DFT results

When V5W3 (Cmmm) is calculated with r2SCAN, the EPC constant λ is 0.725 and the electron mean free path at room temperature is 4.330 nm.

We ran PBEsol on CrFe4Pt (F-43m) (remark: doubtful) and found that its total magnetic moment per atom is 0.98 μB/atom.

When Fr2RhF5 (P4/mmm) ((001) plane strained biaxially by -3%, remaining dimensions unchanged) is calculated with r²SCAN+D3(BJ), the computed minimum direct band gap is 0.781 eV.

We ran r²SCAN+D3(BJ) on NbW3Se7Te (P3m1) and found that its average volume per atom is 21.4 A^3/atom.

When ordered AlSb0.5As0.5 (P4/mmm) (-1.2% [110] uniaxial strain) is calculated with HSE06, the computed band gap Eg is 0.00 eV.

We ran HSE06 on Ba3SrCa2F6 (C2/m) and found that its ΔEf is -3.00 eV per atom.

When TeSe2 (C2) (-1% [010] uniaxial strain) is calculated with rVV10 (remark: doubtful: it relaxed to a cell whose proportions differ from the given one's by over 8%), the average volume per atom is 29.3 A^3/atom.

In experiments on unstrained CdIn2O4 (Fd-3m), the volume is 13.75 Å³/atom (diffraction). When spinel CdIn2O4 (Fd-3m) (-1% biaxial strain in the (110) plane) is calculated with PET-OMat-S (machine-learned potential), the average volume per atom is 14.4 A^3/atom.

We ran PBEsol on AgLaYAl (F-43m) and found that its elastic stiffness constant C44 is 32.07 GPa, its Drude ħω_p (rms average over x, y and z) is 1.894 eV, its bulk resistivity × MFP, directional mean is 32.45 10⁻¹⁶ Ω m², its Poisson's ratio (Hill) is 0.348, its polycrystalline P-wave velocity is 3.858 km/s and its polycrystalline transverse sound velocity is 1.865 km/s.

We ran r2SCAN on CsNa2P (R-3m) and found that its hole effective mass mh* harmonically averaged over directions is 0.454 m₀.

Experimentally, unstrained SiS2 (Ibam) has a volume of 24.96 Å³/atom (diffraction). When orthorhombic SiS2 (-3% [100] uniaxial strain) is calculated with PET-MAD-S 1.6+D3(BJ) (machine-learned potential), the average volume per atom is 24.3 A^3/atom.

We ran r2SCAN on orthorhombic CsSnBr3 and found that its ΔEf is -1.47 eV per atom.

We ran BLYP on MgHgTe2 (P-4m2) (-0.5% biaxial strain in the (001) plane) and found that its lowest zone-centre optic mode frequency (negative when imaginary) is 28.28 1/cm.

When ScSbSe (P4/nmm) is calculated with LDA (remark: without LO-TO splitting), the maximum zone-center phonon frequency (no LO-TO splitting) is 263 1/cm.

When GeB2ZrS3O3 (P1) is calculated with PBE0-1/3, the elastic-constant Debye temperature TD is 329.8 K.

We ran PET-OMat-S (machine-learned potential) on Co4Al4SiGe (C2/m) and found that its average volume per atom is 13.3 A^3/atom.

We ran PET-OMat-S (machine-learned potential) on RhCuAs (F-43m) and found that its B0 is 133 GPa.

We ran PBEsol on ordered Sn0.5Si0.5O2 (I-4) (under an applied pressure of 2.5 GPa) and found that its computed band gap Eg is 3.23 eV.

We ran HSE06 on NbTa2Mo (F-43m) and found that its ΔEf is -0.05 eV per atom.

When ZnAl2GeN4 (I-42m) is calculated with BEEF-vdW (remark: without LO-TO splitting), the maximum zone-center phonon frequency (no LO-TO splitting) is 702 1/cm.

We ran r²SCAN+rVV10 on Ti3Ru2CoAl3 (P-62m) and found that its ΔEf is -0.56 eV per atom.

When SrLuAgS3 (Cmcm) is calculated with PBEsol, the B0 is 60 GPa.

We ran PBEsol+DMFT on Ni2Ga2Sn (P-3m1) (biaxially strained by -3% in the (0001) plane) and found that its largest long-lived d-shell local moment in the paramagnetic state is 0.000 μB, its largest unscreened (instantaneous) d-shell local moment is 0.942 μB and its effective mass enhancement is 1.109.

When NbPt2 (Immm) (under +4.5% shear between [100] and [001]) is calculated with PBEsol, the lowest zone-centre optic mode frequency (negative when imaginary) is 105.5 1/cm.

When CaLa2Ru (P4/mmm) is calculated with PET-OMat-S (machine-learned potential) (remark: without LO-TO splitting), the maximum zone-center phonon frequency (no LO-TO splitting) is 132 1/cm.

Measurements on AgAlSe2 (I-42d) find a volume of 23.83 Å³/atom (diffraction). When AgAlSe2 (P42/m) is calculated with PBEsol, the average volume per atom is 28.1 A^3/atom.

We ran LDA on ordered AlP0.5Sb0.5 (Pmc2_1) (under an applied pressure of 4 GPa) and found that its average volume per atom is 23.0 A^3/atom.

We ran PBEsol on Nb8AsP7 (Cmm2) (at 12 GPa) and found that its average volume per atom is 14.9 A^3/atom.

We ran PBEsol on MnTe (Cmc2_1) (biaxially strained by +1.2% in the (100) plane) and found that its d_max from Te to its first coordination shell is 2.674 Å and its strain along the (100) plane normal is -1.375 %.

We ran GFN1-xTB (tight binding) on SnSi7 (P-4m2) (-1% biaxial strain in the (001) plane) and found that its ΔE vs. the undeformed cell is 1.753 meV/atom and its ⟨σ∥⟩ (tension positive) is -1.184 GPa.

When ZnAl2ZrN4 (Pm) is calculated with MS1, the average volume per atom is 12.1 A^3/atom.

We ran HSE06 on K2NaOBr (P4/mmm) and found that its computed band gap Eg is 2.49 eV.